Simulation summary

Task: estimate the HSE06 hybrid DFT result for rhombohedral Bi$_{31}$RuO$_{48}$ (space group R3, No. 146).
Answer: calculated least direct gap 2.10 eV and calculated band gap with spin-orbit coupling 2.02 eV

Q: What does r²SCAN+rVV10 give for monoclinic As$_{2}$Se$_{2}$S (space group P2$_{1}$/m, No. 11)?
A: The calculated least direct gap is 0.84 eV.

Task: estimate the r²SCAN+rVV10 result for Li14Cu12Te13 (space group R3).
Answer: calculated least direct gap 1.70 eV

Task: estimate the HSE06 hybrid DFT result for Na2Sn3ON2 (space group Cm).
Answer: calculated least direct gap 1.92 eV

Q: What does HSE06 hybrid DFT give for tetragonal CdZn$_{2}$BeTe$_{4}$ (space group I$\bar{4}$2m, No. 121)?
A: The calculated least direct gap is 2.52 eV.

Task: estimate the HSE06 hybrid DFT result for triclinic Ba$_{2}$PbGe$_{2}$O$_{7}$ (space group P$\bar{1}$, No. 2).
Answer: calculated least direct gap 4.77 eV

Task: estimate the HSE06 hybrid DFT result for orthorhombic SrHgS$_{2}$ (space group Pnnm, No. 58).
Answer: calculated least direct gap 3.66 eV and calculated band gap with spin-orbit coupling 3.55 eV

Task: estimate the HSE06 hybrid DFT result for Li2Ca2MgSn2Te6 (space group R-3m).
Answer: calculated least direct gap 1.43 eV

Task: estimate the HSE06 hybrid DFT result for tetragonal KAl(CN$_{2}$)$_{2}$ (space group I$\bar{4}$2d, No. 122).
Answer: calculated least direct gap 6.30 eV

Q: What does HSE06 hybrid DFT give for trigonal LiBa$_{4}$SbTe$_{3}$ (space group P3m1, No. 156)?
A: The calculated least direct gap is 1.98 eV and the calculated band gap with spin-orbit coupling is 1.40 eV.

Q: What does HSE06 hybrid DFT give for monoclinic Pb$_{2}$Ti$_{3}$O$_{8}$ (space group C2/m, No. 12)?
A: The calculated least direct gap is 3.10 eV.

Experimentally, GaO(OH) (orthorhombic, Pnma) has a density of 5.2 g/cm³. Experimentally, GaO(OH) (α, Pnma) has an optical gap of 5.27 eV (direct allowed transition, sol-gel dip-coated film on quartz, UV-VIS absorption).
Q: What does HSE06 hybrid DFT give for β-GaO(OH) (space group Pmn21)?
A: The calculated least direct gap is 5.20 eV, the calculated band gap with spin-orbit coupling is 5.20 eV, the density is 5.39 g/cm³ and the energy above competing phases is 20 meV/atom.

Task: estimate the HSE06 hybrid DFT result for Zr2SnO5 (space group P21).
Answer: calculated least direct gap 2.83 eV

Task: estimate the HSE06 hybrid DFT result for monoclinic ZnGe$_{2}$I$_{6}$ (space group Pm, No. 6).
Answer: calculated least direct gap 2.96 eV and calculated band gap with spin-orbit coupling 2.58 eV

Task: estimate the r2SCAN meta-GGA result for monoclinic Sr$_{3}$(BO$_{3}$)$_{2}$ (space group C2/c, No. 15) (spin polarization neglected).
Answer: calculated least direct gap 5.05 eV

Task: estimate the HSE06 hybrid DFT result for monoclinic Na$_{2}$CuVO$_{4}$ (space group Pc, No. 7).
Answer: calculated least direct gap 2.87 eV

Q: What does HSE06 hybrid DFT give for triclinic ScMoO$_{3}$ (space group P$\bar{1}$, No. 2)?
A: The calculated least direct gap is 2.79 eV and the density is 5.42 g/cm³.

Task: estimate the r²SCAN+rVV10 result for tetragonal CdZnTe$_{2}$ (space group I$\bar{4}$2d, No. 122).
Answer: calculated least direct gap 1.45 eV

Task: estimate the HSE06 hybrid DFT result for orthorhombic Ba$_{4}$Zn$_{5}$As$_{4}$O$_{3}$ (space group Pmna, No. 53).
Answer: calculated least direct gap 0.90 eV

Task: estimate the HSE06 hybrid DFT result for rhombohedral SrMn$_{4}$S$_{5}$ (space group R$\bar{3}$m, No. 166).
Answer: calculated least direct gap 2.97 eV

Experiment gives MgSe (zincblende, F-43m) a band gap of 4.0 eV.
Task: estimate the HSE06 hybrid DFT result for hexagonal MgSe (space group P6$_{3}$/mmc, No. 194).
Answer: calculated least direct gap 2.92 eV and calculated band gap with spin-orbit coupling 2.89 eV

Task: estimate the HSE06 hybrid DFT result for Ag3In2(AsO4)3 (space group R-3c).
Answer: calculated least direct gap 3.03 eV, calculated band gap with spin-orbit coupling 2.84 eV, density 5.25 g/cm³ and energy above competing phases 41 meV/atom

Task: estimate the HSE06 hybrid DFT result for cubic ZrOSe (space group P2$_{1}$3, No. 198).
Answer: calculated least direct gap 3.60 eV and calculated band gap with spin-orbit coupling 2.78 eV

Q: What does HSE06 hybrid DFT give for Li2MgSi2Te2Se4 (space group P1)?
A: The calculated least direct gap is 2.86 eV and the calculated band gap with spin-orbit coupling is 2.47 eV.

Q: What does HSE06 hybrid DFT give for monoclinic BiNb$_{2}$SbO$_{8}$ (space group P2$_{1}$, No. 4)?
A: The calculated least direct gap is 4.05 eV and the calculated band gap with spin-orbit coupling is 3.72 eV.

Q: What does HSE06 hybrid DFT give for tetragonal TlLaW$_{2}$O$_{8}$ (space group I$\bar{4}$, No. 82)?
A: The calculated least direct gap is 3.82 eV and the calculated band gap with spin-orbit coupling is 3.60 eV.

Q: What does HSE06 hybrid DFT give for orthorhombic NaOH·H$_{2}$O (space group Pbca, No. 61)?
A: The calculated least direct gap is 6.01 eV.

Task: estimate the HSE06 hybrid DFT result for BaSiSe3 (space group Pnma).
Answer: calculated least direct gap 2.90 eV and calculated band gap with spin-orbit coupling 2.71 eV

When NaBiO3 (R-3) is measured, the band gap is 2.6 eV.
Q: What does HSE06 hybrid DFT give for ilmenite NaBiO$_{3}$ (space group R$\bar{3}$, No. 148)?
A: The calculated least direct gap is 2.76 eV and the calculated band gap with spin-orbit coupling is 2.70 eV.

Task: estimate the HSE06 hybrid DFT result for zinc-blende BSb.
Answer: calculated least direct gap 3.54 eV

Task: estimate the r²SCANh result for trigonal Cs$_{3}$K(TeO$_{3}$)$_{2}$ (space group P321, No. 150).
Answer: calculated least direct gap 4.79 eV, density 4.51 g/cm³ and energy above competing phases 17 meV/atom

Q: What does HSE06 hybrid DFT give for Li2InAlTeSe3 (space group Pc)?
A: The calculated least direct gap is 2.87 eV.